Simulation summary

| Crystal | Space group | System | Method | Remark | Result | expt. |
|---|---|---|---|---|---|---|
| monoclinic As$_{2}$Te$_{3}$ | - | under biaxial strain of -0.8% in the (100) plane | r2SCAN+D3(BJ) | - | cell volume per atom 28.7 A^3/atom | unstrained As2Te3 (C2/m): volume = 28.35 Å³/atom (300 K, diffraction) |
| Hf$_{4}$PbC$_{2}$As | No. 187 | - | WC | doubtful: it includes the strain energy of another functional's geometry | formation energy -0.88 eV atom⁻¹ | - |
| Mg4LaAl3 | P4/mmm | - | HSE | - | bulk modulus B 49 GPa | - |
| Ti$_{6}$TeS | No. 6 | - | HSE | - | density of states within about 0.4 eV of the Fermi energy 0.520 states/eV per atom | - |
| NiAgCu$_{2}$ intermetallic | No. 10 | under biaxial strain of -1% in the (100) plane | DFT-LDA | - | cell volume per atom 11.9 A^3/atom | - |
| AsCu$_{3}$ | No. 221 | - | GGA-PBEsol | - | formation energy 0.01 eV atom⁻¹ | AsCu3 (phase not stated): formation enthalpy = -11.7 kJ/mol (298 K) |
| Mg$_{2}$LaAu$_{2}$Ga$_{2}$ intermetallic | No. 166 | - | PET-MAD-S 1.6 (machine-learned potential) | - | cell volume per atom 21.2 A^3/atom | - |
| cubic TaC | - | - | r²SCAN | - | density of states within about 0.2 eV of the Fermi energy 0.295 states/eV per atom; mean Fermi velocity ⟨v$_{F}$⟩ 10.19 10⁵ m/s | - |